Crystal; Symmetry; Case; Method; Remark; Result; lab value
Hf2Zr2S5Te3; -; freestanding sheet; r²SCAN; -; work function 5.1 eV; -
BaMgCu; P-62m; -; r²SCAN; -; "density 4.361 g/cm³; mean distance to the nearest neighbour 3.083 Å; lattice constant a 8.273 Å; lattice constant c 4.339 Å; mean distance from Cu to its 6 nearest neighbours 3.135 Å"; -
SnGe11; R3; -; r²SCAN; -; density of states within about 0.4 eV of the Fermi level 0.037 states/eV per atom; -
Ag2La4HgSn; Pmmm; -; GGA-PBEsol; -; bulk modulus 57 GPa; -
paramontroseite VO2; Pnma; -; SevenNet-0 (machine-learned potential); doubtful: it relaxed to a cell whose proportions differ from the given one's by over 8%; volume 11 Å³/atom; volume 11.21 Å³/atom (diffraction)
Si2S3; R-3; -; GW (G₀W₀@HSE06); -; calculated band gap 1.5 eV; -
MoNi2Si3; R3m; -; r²SCAN; -; density of states within about 0.2 eV of the Fermi level 0.452 states/eV per atom; -
BaNiRuGe2 (100); I-4m2; 8.1 Å film; SevenNet-l3i5 (machine-learned potential); -; surface energy 0.7 J/m2; -
ZnGa2O4; Imma; neutral Ga-on-Zn antisite, 28-atom cell, from the pure elements; r²SCAN+rVV10; -; formation energy 0.7 eV; -
In5Ga3P4As4; P3m1; -; BEEF-vdW; doubtful: the result may owe much to the strain of another method's geometry; calculated gap between filled and empty levels 0.078 eV; -
beta1-Cu3Al; -; aluminum-site silicon (SiAl), 1 in 8; r²SCAN; doubtful; substitution energy 0.6 eV; -
InSn3; P63/mmc; (0001) surface, 10.9 Å film; PET-OMAD-S (machine-learned potential); -; surface energy 0.4 J/m2; -
BaIn2Te4; I422; (100) surface, 8.5 Å film; GGA-PBEsol; -; calculated smallest direct gap 1.462 eV; -
Ti3Ta3V2C4; P3m1; tantalum-site hafnium (Hf_Ta) (site 2 of 3), 1 in 12; GGA-PBEsol; doubtful; net spin moment of the cell 10.05 μB; -
rock-salt scandium phosphide; Fm-3m; phosphorus-site selenium (SeP), 1 in 27; r²SCAN+SOC; doubtful: it includes the strain energy of another functional's geometry; substitution energy -1.1 eV; -
Ru3Ir2Ni; P3m1; -; SevenNet-l3i5 (machine-learned potential); -; volume 14 Å³/atom; -